DFT results

Q: What does DFT (r2SCAN) give for TaW₂Si₆ in C2/m?
A: The lattice constant a is 8.545 Å, the lattice constant b is 3.223 Å, the lattice constant c is 9.710 Å, the density is 9.619 g/cm³, the mean distance to the nearest neighbour is 2.623 Å and the β of the conventional cell is 112.2 °.

Q: What does r2SCAN+rVV10 give for Mo2Se3Te in P3m1?
A: The hole mass (harmonic mean over directions) is 1.161 m_e.

Q: What does DFT (PBEsol) give for Fe₃TlTe₃ in P6₃/m (+2% uniaxial strain along [0001])?
A: The volume is 21.8 Å³/atom.
When unstrained Fe3TlTe3 (P63/m) is measured, the volume is 22.84 Å³/atom (diffraction).

Q: What does PBE+D3(BJ) give for W₄Se₅Te₃ in Cm?
A: The hole mass (harmonic mean over directions) is 1.025 m_e.

Task: estimate the DFT-LDA result for Ni₂NH in P-4m2.
Answer: mean Fermi velocity 1.837 10⁵ m/s

Q: What does DFT (r2SCAN) give for HfZrN₂ in C2/m?
A: The lattice constant a is 10.65 Å, the lattice constant b is 3.210 Å, the lattice constant c is 5.600 Å, the density is 10.49 g/cm³, the mean distance to the nearest neighbour is 2.253 Å and the β of the conventional cell is 100.2 °.

Task: estimate the DFT (PBE) result for ScAlN2 in Pna21.
Answer: energy relative to the C2/m structure -71.34 meV/atom

Q: What does DFT (PBE) give for rock-salt YSb in Fm-3m?
A: The volume is 29.7 Å³/atom.
Experimentally, it has a volume of 29.28 Å³/atom (diffraction).

Task: estimate the EAM (force field) result for Fe₂CoPd in P4/mmm (-4.5% biaxial strain in the (001) plane, other dimensions held).
Answer: energy relative to the unstrained cell 60.37 meV/atom and mean in-plane stress, positive in tension -19.00 GPa

Task: estimate the DFT (PBE) result for MgPbGe2N4 in Cm (at 8 GPa).
Answer: computed smallest direct gap 1.301 eV

Q: What does MACE-MPA-0 (machine-learned potential) give for Ga₃AlO₆ in R32 (R32 order with 38% unlike pairs)?
A: The formation energy is -2.28 eV/atom.

Q: What does GFN1-xTB (tight binding) give for rock-salt gallium(III) phosphide in Fm-3m?
A: The energy relative to the zinc blende structure is 348.6 meV/atom.

Q: What does PW91 give for EuSnNAs in P3m1?
A: The mean Fermi velocity is 2.963 10⁵ m/s and the largest spin moment on one atom is 7.304 μB.

Task: estimate the PBE+D3(BJ) result for Al₂Se₃ (aluminium selenide) in P-3m1 (+2.4% uniaxial strain along [1-100], other dimensions held).
Answer: energy relative to the unstrained cell 4.806 meV/atom and uniaxial stress, positive in tension 3.007 GPa

Q: What does DFT (r2SCAN) give for SrRuO₃ (SRO) in Imma?
A: The magnetic moment is 0.40 μB/atom.
Measurements on SrRuO3 (orthorhombic perovskite, Pnma) find a saturation moment per atom of 0.32 μB (single crystal, magnetization).

Q: What does GW (G0W0@PBE) give for InGa₃Se₃S in P3m1?
A: The computed smallest direct gap is 1.648 eV.

Task: estimate the DFT (PBE) result for K₂La₂V₃O₁₀ in I4/mmm.
Answer: formation energy -2.69 eV/atom

Q: What does DFT (PBE) give for TiNbAl₂ in P3m1?
A: The volume is 17.2 Å³/atom.

Q: What does PBEsol+D3(BJ) give for AgBiSCl₂ in Cmcm?
A: The hole mass (harmonic mean over directions) is 0.825 m_e.

Task: estimate the DFT (PBEsol) result for TiIrCo₂ in P4/mmm.
Answer: volume 12.1 Å³/atom

Q: What does PBE+D3(BJ) give for Bi₂Se₂ICl in Pmn2₁?
A: The electron effective mass is 0.31 m_e.

Q: What does DFT (r2SCAN) give for ZrTiGe₂Si₂ in P2 (+1% biaxial strain in the (001) plane)?
A: The density of states within about 0.4 eV of the Fermi level is 0.348 states/eV per atom, the energy relative to the unstrained cell is 2.403 meV/atom and the mean in-plane stress, positive in tension is 2.499 GPa.

Task: estimate the DFT (PBEsol) result for HfAu in Pm-3m.
Answer: density of states within about 0.2 eV of the Fermi level 1.202 states/eV per atom, mean Fermi velocity 3.955 10⁵ m/s, elastic constant C11 157.9 GPa and elastic constant C44 41.71 GPa

Task: estimate the MACE-MPA-0 (machine-learned potential) result for LiBi in P4/mmm (+0.8% uniaxial strain along [100]).
Answer: lowest optical phonon at the zone centre (negative if imaginary) 159.1 cm⁻¹

Q: What does DFT (PBEsol) give for TiVO₄ in Cmmm (-1.6% biaxial strain in the (100) plane)?
A: The longest distance from V to its first shell of neighbours is 1.937 Å and the strain normal to the (100) plane is 0.584 %.

Q: What does DFT (PBE) give for an ultrathin sheet of HfZrSe₂Te₂ (-1% uniaxial strain along a shortest lattice vector)?
A: The transverse strain in the plane is 0.206 %.

Task: estimate the rev-vdW-DF2 result for PbSnS₂ in R3m.
Answer: volume 31.6 Å³/atom

Q: What does DFT (r2SCAN) give for Ni6CuAl in P4/mmm?
A: The magnetic moment is 0.34 μB/atom.

Task: estimate the DFT (PBEsol) result for an ultrathin sheet of GeSe (germanium monoselenide).
Answer: electron affinity 3.44 eV

Task: estimate the DFT (PBE) result for SnGe₂Si₃N₈ in Pm (+2% uniaxial strain along [010]).
Answer: lattice constant a 7.831 Å, lattice constant b 3.129 Å, lattice constant c 7.977 Å, density 4.432 g/cm³, mean distance to the nearest neighbour 1.797 Å and shortest distance from Sn to its first shell of neighbours 1.981 Å

Q: What does DFT (PBEsol) give for AuCu3-type ScIn₃ in Pm-3m?
A: The Poisson's ratio (Hill average) is 0.318, the longitudinal speed of sound in a polycrystal is 3.728 km/s, the transverse speed of sound in a polycrystal is 1.925 km/s and the elastic Debye temperature is 228.6 K.

Q: What does hybrid DFT (HSE06) give for CuPt-ordered In₂PAs in R3m?
A: The computed smallest direct gap is 0.808 eV.